Computed values

Q: What does PBE0 give for BaZnF₄ (barium zinc fluoride) (Cmc2₁)?
A: The isotropic modulus of rigidity is 25.8 GPa, the aggregate Young's modulus is 67.8 GPa, the Poisson coefficient ν in the isotropic approximation is 0.315, the elastic tensor component C11 is 132 GPa, the elastic tensor component C12 is 42.7 GPa and the elastic tensor component C13 is 66.1 GPa.

Task: estimate the OFR2 result for SbSBr (Pnma).
Answer: average volume per atom 26.9 A^3/atom
Experimentally, it has a volume of 26.18 Å³/atom (diffraction).

Task: estimate the optB88-vdW result for ZnCr2Se4 (Fd-3m).
Answer: average volume per atom 21.2 A^3/atom

Q: What does DFT-r2SCAN give for HgSO₄ (Pmn2₁)?
A: The theoretical E_g is 1.95 eV.
Experimentally, it has a band gap of 4.13 eV (298 K, UV-Vis-NIR transmittance).

Q: What does rev-vdW-DF2 give for hcp Y (P6₃/mmc)?
A: The net spin moment is 0.00 Bohr magnetons per atom.

Task: estimate the rev-vdW-DF2 result for CoGa₂O₄ (cobalt gallium oxide) (Imma).
Answer: heat of formation -1.62 eV atom⁻¹

Q: What does revPBE give for Bi₂ZnB₂O₇ (Pba2)?
A: The ion-clamped dielectric constant is 4.52.

Task: estimate the vdW-DF-cx result for zinc-blende InAs (F-43m).
Answer: bulk modulus B 54 GPa
In the lab, it shows a bulk modulus of 58 GPa (300 K).

Task: estimate the rVV10 result for Ni₃B (nickel boride) (Pnma).
Answer: average volume per atom 9.6 A^3/atom
As measured, Ni3B (Pnma) has a volume of 9.48 Å³/atom (293 K, diffraction).

Task: estimate the vdW-DF2 result for cubic RbBH₄ (F4̄3m).
Answer: elastic tensor component C33 36.0 GPa, elastic tensor component C44 5.0 GPa and elastic tensor component C66 5.0 GPa

Q: What does PBE0 give for BaMn2As2 (I4/mmm)?
A: The lattice parameter along the a axis is 4.221 Å and the unit-cell parameter c is 13.557 Å.
Experimentally, BaMn2As2 (I4/mmm) has a = 4.169, c = 13.473 Å (tetragonal ThCr2Si2-type, single crystal, 293 K, single-crystal x-ray diffraction).

Q: What does PET-OMat, harmonic, on a structure that the potential relaxed and DFT didn't give for ZnMn₂O₄ (zinc manganese oxide) (I4₁/amd) (remark: without LO-TO splitting)?
A: The highest-frequency Γ mode without LO–TO splitting is 627 1/cm.
When it is measured, the highest zone-centre phonon is 679 cm⁻¹ (tetragonal spinel, ceramic, 300 K, micro-Raman scattering).